DFT results

Formula; Symmetry; System; Method; Remark; Mean atomic volume [A^3/atom]; expt.
WO3; P4/nmm; +0.75% biaxial strain in the (001) plane; PBEsol; -; 14.1; unstrained WO3 (P4/nmm): volume 13.83 Å³/atom (diffraction)
AuAgZn2; Fm-3m; +0.8% biaxial strain in the (001) plane; PBE; -; 16.1; unstrained AuAgZn2 (Fm-3m): volume 15.60 Å³/atom (diffraction)
InBP2; P-4m2; -; PBEsol; -; 17.5; -
Pt2PdNiSi4; Pm; +1.2% biaxial strain in the (100) plane; PBE; -; 14.7; -
Ta3Nb4VN8; Cm; +1.2% biaxial strain in the (001) plane; r2SCAN; -; 10.8; -
GdNiP; P63/mmc; -; PBE+U; -; 17.4; -
YLuRu6C4; P6/mmm; +2.25% biaxial strain in the (0001) plane; PBE; -; 12.9; -
C15 ScAl2; Fd-3m; +1.5% uniaxial strain along [111]; PET-OMAD-S (machine-learned potential); -; 17.9; -
W3Mo5N8; P-3m1; -2% biaxial strain in the (0001) plane; PBEsol; -; 9.6; -
CoAg; R-3m; +1.5% uniaxial strain along [0001]; MACE-MPA-0 (machine-learned potential); -; 14.8; -
Ba2SrMn3O7; Pmmm; -; PBE+U; -; 14.9; -
MgSn5O6; Cm; at 10 GPa; r2SCAN+D3(BJ); -; 14.4; -
MoSiC2; P3m1; at 16 GPa; r2SCAN; -; 10.8; -
C40 TaSi2; -; -3% uniaxial strain along [1-100]; PET-OMAD-S (machine-learned potential); -; 14.0; unstrained TaSi2 (P6422): volume 14.47 Å³/atom (diffraction)
Sr2TiSnO6; I4/m; -; rigid-ion Morse (force field); doubtful; 12.7; -
NbMoS4; P-6m2; +1% biaxial strain in the (0001) plane; GFN1-xTB (tight binding); -; 17.3; -